Calculated properties

HSE06 hybrid DFT run on Ir2In2B (Immm), at 1.5 GPa finished: volume = 15.6 Å³/atom
GGA-PBEsol run on SnPb6Se7 (R-3m) finished: volume = 28.1 Å³/atom
AM05 run on Al2CuBa (R-3m) finished: volume = 24.1 Å³/atom
HSE06+D3(BJ) run on TiHfSe2Te2 (Pm), +1.5% isotropic strain within the (100) plane finished: volume = 24.7 Å³/atom
GGA-PBEsol run on GaRbGeBr5Cl (P1) finished: volume = 33.9 Å³/atom
revPBE0+SOC run on Zn5S3SeTe (Imm2) finished: volume = 22.6 Å³/atom
GGA-PBEsol run on ScRbGeBr6 (P312) finished: volume = 35.7 Å³/atom
GGA-PBEsol run on Fr2Li3IBr4 (Cm) finished: volume = 32.4 Å³/atom
HSE06 hybrid DFT run on C49 zirconium disilicide finished: volume = 16.5 Å³/atom [measured: volume 16.71 Å³/atom (diffraction)]
PET-OMat-S+D3(BJ) (machine-learned potential) run on In2CdSeTe3 (P1) finished: volume = 33.2 Å³/atom
GFN1-xTB (tight binding) run on 8H-carborundum, 4 GPa finished: volume = 11.1 Å³/atom [measured: SiC (8-layer polytype, P63mc) at ambient pressure: volume 10.34 Å³/atom (diffraction)]
r2SCAN-L run on MoNb (Pm-3m) finished: volume = 16.8 Å³/atom
SevenNet-0 (machine-learned potential) run on HgAg2GeS3Te (Cm), -1.5% isotropic strain within the (001) plane finished: volume = 25.8 Å³/atom
DFT-LDA run on BeAg2SnS4 (I-42m) finished: volume = 19.9 Å³/atom
r2SCAN+D3(BJ) run on Cd2RuHf3 (P4/mmm) finished: volume = 19.3 Å³/atom
OFR2 run on Ag2CuAl (P4/mmm) finished: volume = 14.9 Å³/atom
vdW-DF3-opt2 run on chalcopyrite ZnGeAs2 (I-42d) finished: volume = 22.9 Å³/atom [measured: volume 22.40 Å³/atom (diffraction)]
DFT-LDA run on 1T-palladium diselenide finished: volume = 18.7 Å³/atom [measured: PdSe2 (Pbca): volume 21.20 Å³/atom (diffraction)]
r2SCAN meta-GGA run on α′-InAg3 (Pm-3m), uniaxial strain ε = +1% along [111] (remark: doubtful: the k-mesh, or the interpolation on it, may be too coarse) finished: volume = 18.4 Å³/atom [measured: unstrained InAg3 (Pm-3m): volume 17.79 Å³/atom (diffraction)]
SevenNet-0 (machine-learned potential) run on BiZnK2Cs2P (R3m) finished: volume = 46.8 Å³/atom
GGA-PBEsol run on Al5AsSb4 (I-4), 0.5 GPa finished: volume = 27.7 Å³/atom
AM05 run on HgAg2GeS2Se2 (Fmm2) finished: volume = 24.4 Å³/atom
GGA-PBEsol run on Ag2RuSc3 (P4/mmm), uniaxial strain ε = -1% along [001] finished: volume = 18.1 Å³/atom
DFT-LDA run on Mg2KCsP2 (P4mm) finished: volume = 25.5 Å³/atom